Calculated properties

Crystal	Space group	experiment	Method	Remark	Result
Zr4Rh7Ge6	No. 229	-	r2SCAN	metallic, and in good metals electrons carry most of the heat	electronic thermal conductivity by Wiedemann Franz at 300 K 7.6 W/(m K); bulk over shear modulus 1.96; longitudinal sound speed 5.82 km/s; transverse sound speed 3.21 km/s; mean sound speed 3.57 km/s; Debye temperature 423 K; minimum lattice thermal conductivity 1.1 W/(m K)
ordered Hf0.5Ti0.5Ag	No. 99	-	r2SCAN	metallic, and in good metals electrons carry most of the heat	electronic thermal conductivity by Wiedemann Franz at 300 K 39 W/(m K); bulk over shear modulus 2.31; longitudinal sound speed 4.32 km/s; transverse sound speed 2.26 km/s; mean sound speed 2.53 km/s; Debye temperature 287 K; minimum lattice thermal conductivity 0.71 W/(m K)
SrIrSi	No. 129	-	r2SCAN+rVV10	metallic, and in good metals electrons carry most of the heat	electronic thermal conductivity by Wiedemann Franz at 300 K (r2SCAN) 32 W/(m K); bulk over shear modulus 1.17; longitudinal sound speed 3.67 km/s; transverse sound speed 2.32 km/s; mean sound speed 2.55 km/s; Debye temperature 263 K; minimum lattice thermal conductivity 0.56 W/(m K)
NiIr2	No. 71	-	r2SCAN	metallic, and in good metals electrons carry most of the heat	electronic thermal conductivity by Wiedemann Franz at 300 K 67 W/(m K); bulk over shear modulus 1.95; longitudinal sound speed 5.44 km/s; transverse sound speed 3.00 km/s; mean sound speed 3.35 km/s; Debye temperature 423 K; minimum lattice thermal conductivity 1.1 W/(m K)
Hf2Zr2Al3	P6/mmm	-	r2SCAN	metallic, and in good metals electrons carry most of the heat	electronic thermal conductivity by Wiedemann Franz at 300 K 29 W/(m K); bulk over shear modulus 1.31; longitudinal sound speed 5.56 km/s; transverse sound speed 3.42 km/s; mean sound speed 3.78 km/s; Debye temperature 419 K; minimum lattice thermal conductivity 0.96 W/(m K)
Lu3SnC	No. 221	-	r2SCAN	metallic, and in good metals electrons carry most of the heat	electronic thermal conductivity by Wiedemann Franz at 300 K 25 W/(m K); bulk over shear modulus 1.25; longitudinal sound speed 4.41 km/s; transverse sound speed 2.74 km/s; mean sound speed 3.02 km/s; Debye temperature 325 K; minimum lattice thermal conductivity 0.72 W/(m K)
ZrTi4N6	Cmcm	-	r2SCAN	metallic, and in good metals electrons carry most of the heat	electronic thermal conductivity by Wiedemann Franz at 300 K (PBEsol) 9.9 W/(m K); bulk over shear modulus 1.56; longitudinal sound speed 9.42 km/s; transverse sound speed 5.54 km/s; mean sound speed 6.14 km/s; Debye temperature 846 K; minimum lattice thermal conductivity 2.4 W/(m K)
ScPtZn	Cmcm	-	r2SCAN	metallic, and in good metals electrons carry most of the heat	electronic thermal conductivity by Wiedemann Franz at 300 K 51 W/(m K); bulk over shear modulus 2.50; longitudinal sound speed 4.55 km/s; transverse sound speed 2.32 km/s; mean sound speed 2.60 km/s; Debye temperature 301 K; minimum lattice thermal conductivity 0.77 W/(m K)
ZrTiZnGa	No. 119	-	r2SCAN	metallic, and in good metals electrons carry most of the heat	electronic thermal conductivity by Wiedemann Franz at 300 K 18 W/(m K); bulk over shear modulus 1.94; longitudinal sound speed 5.35 km/s; transverse sound speed 2.96 km/s; mean sound speed 3.30 km/s; Debye temperature 382 K; minimum lattice thermal conductivity 0.95 W/(m K)
NaAlSi	No. 129	Debye temperature = 385 K (tetragonal anti-PbFCl type, calorimetric, low-temperature heat capacity)	r2SCAN	metallic, and in good metals electrons carry most of the heat	electronic thermal conductivity by Wiedemann Franz at 300 K 5.1 W/(m K); bulk over shear modulus 1.59; longitudinal sound speed 6.23 km/s; transverse sound speed 3.65 km/s; mean sound speed 4.04 km/s; Debye temperature 439 K; minimum lattice thermal conductivity 1.0 W/(m K)
Ca2AgAu	No. 38	-	r2SCAN	metallic, and in good metals electrons carry most of the heat	electronic thermal conductivity by Wiedemann Franz at 300 K 51 W/(m K); bulk over shear modulus 2.57; longitudinal sound speed 3.35 km/s; transverse sound speed 1.69 km/s; mean sound speed 1.90 km/s; Debye temperature 191 K; minimum lattice thermal conductivity 0.43 W/(m K)
HoIr3B2	No. 191	-	r2SCAN	metallic, and in good metals electrons carry most of the heat	electronic thermal conductivity by Wiedemann Franz at 300 K 14 W/(m K); bulk over shear modulus 1.97; longitudinal sound speed 5.31 km/s; transverse sound speed 2.92 km/s; mean sound speed 3.26 km/s; Debye temperature 409 K; minimum lattice thermal conductivity 1.1 W/(m K)
LiRuGa2	No. 225	-	r2SCAN	metallic, and in good metals electrons carry most of the heat	electronic thermal conductivity by Wiedemann Franz at 300 K 32 W/(m K); bulk over shear modulus 2.86; longitudinal sound speed 5.05 km/s; transverse sound speed 2.47 km/s; mean sound speed 2.77 km/s; Debye temperature 346 K; minimum lattice thermal conductivity 0.98 W/(m K)
Ti2AuB2	No. 65	-	r2SCAN	metallic, and in good metals electrons carry most of the heat	electronic thermal conductivity by Wiedemann Franz at 300 K 41 W/(m K); bulk over shear modulus 1.53; longitudinal sound speed 6.54 km/s; transverse sound speed 3.86 km/s; mean sound speed 4.28 km/s; Debye temperature 560 K; minimum lattice thermal conductivity 1.5 W/(m K)
Zr3Si2	No. 127	-	r2SCAN	metallic, and in good metals electrons carry most of the heat	electronic thermal conductivity by Wiedemann Franz at 300 K 21 W/(m K); bulk over shear modulus 1.45; longitudinal sound speed 6.72 km/s; transverse sound speed 4.02 km/s; mean sound speed 4.45 km/s; Debye temperature 499 K; minimum lattice thermal conductivity 1.2 W/(m K)
HfVB2	No. 38	-	r2SCAN	metallic, and in good metals electrons carry most of the heat	electronic thermal conductivity by Wiedemann Franz at 300 K 45 W/(m K); bulk over shear modulus 1.20; longitudinal sound speed 6.98 km/s; transverse sound speed 4.39 km/s; mean sound speed 4.83 km/s; Debye temperature 647 K; minimum lattice thermal conductivity 1.8 W/(m K)
Pt6Si5	No. 11	-	r2SCAN	metallic, and in good metals electrons carry most of the heat	electronic thermal conductivity by Wiedemann Franz at 300 K (PBEsol) 17 W/(m K); bulk over shear modulus 2.53; longitudinal sound speed 4.83 km/s; transverse sound speed 2.46 km/s; mean sound speed 2.75 km/s; Debye temperature 330 K; minimum lattice thermal conductivity 0.88 W/(m K)
Y3PSe2	No. 164	-	r2SCAN	metallic, and in good metals electrons carry most of the heat	electronic thermal conductivity by Wiedemann Franz at 300 K 29 W/(m K); bulk over shear modulus 1.65; longitudinal sound speed 5.33 km/s; transverse sound speed 3.09 km/s; mean sound speed 3.43 km/s; Debye temperature 356 K; minimum lattice thermal conductivity 0.78 W/(m K)
HfZr4O	No. 15	-	r2SCAN	metallic, and in good metals electrons carry most of the heat	electronic thermal conductivity by Wiedemann Franz at 300 K 7.5 W/(m K); bulk over shear modulus 2.05; longitudinal sound speed 5.11 km/s; transverse sound speed 2.78 km/s; mean sound speed 3.10 km/s; Debye temperature 341 K; minimum lattice thermal conductivity 0.81 W/(m K)
LaNi2Zn5	No. 71	-	r2SCAN	metallic, and in good metals electrons carry most of the heat	electronic thermal conductivity by Wiedemann Franz at 300 K 36 W/(m K); bulk over shear modulus 2.99; longitudinal sound speed 4.09 km/s; transverse sound speed 1.97 km/s; mean sound speed 2.21 km/s; Debye temperature 260 K; minimum lattice thermal conductivity 0.70 W/(m K)
YPt2Sn	P63/mmc	-	r2SCAN	metallic, and in good metals electrons carry most of the heat	electronic thermal conductivity by Wiedemann Franz at 300 K 43 W/(m K); bulk over shear modulus 2.61; longitudinal sound speed 4.16 km/s; transverse sound speed 2.10 km/s; mean sound speed 2.35 km/s; Debye temperature 257 K; minimum lattice thermal conductivity 0.63 W/(m K)
HfGeSe	No. 129	-	r2SCAN	metallic, and in good metals electrons carry most of the heat	electronic thermal conductivity by Wiedemann Franz at 300 K 36 W/(m K); bulk over shear modulus 1.48; longitudinal sound speed 4.80 km/s; transverse sound speed 2.86 km/s; mean sound speed 3.16 km/s; Debye temperature 354 K; minimum lattice thermal conductivity 0.83 W/(m K)
Mg4Ir2GeSi	No. 187	-	r2SCAN	metallic, and in good metals electrons carry most of the heat	electronic thermal conductivity by Wiedemann Franz at 300 K 70 W/(m K); bulk over shear modulus 1.62; longitudinal sound speed 5.41 km/s; transverse sound speed 3.15 km/s; mean sound speed 3.49 km/s; Debye temperature 404 K; minimum lattice thermal conductivity 0.99 W/(m K)
Rh7Al	No. 225	-	r2SCAN	metallic, and in good metals electrons carry most of the heat	electronic thermal conductivity by Wiedemann Franz at 300 K 90 W/(m K); bulk over shear modulus 1.87; longitudinal sound speed 6.31 km/s; transverse sound speed 3.52 km/s; mean sound speed 3.92 km/s; Debye temperature 489 K; minimum lattice thermal conductivity 1.3 W/(m K)